PET-OMATPES (a learned potential that was trained on r²SCAN), at its own relaxed structure and not DFT's run on wolframite-type MgWO4 finished: atomic volume = 11.0 Å³ per atom; vs experiment: volume 10.98 Å³/atom (diffraction)
revPBE+D3 run on perovskite KCuF3 [I4/mcm] (remark: the highest polar mode's) finished: zone-centre transverse optical phonon frequency = 453 cm⁻¹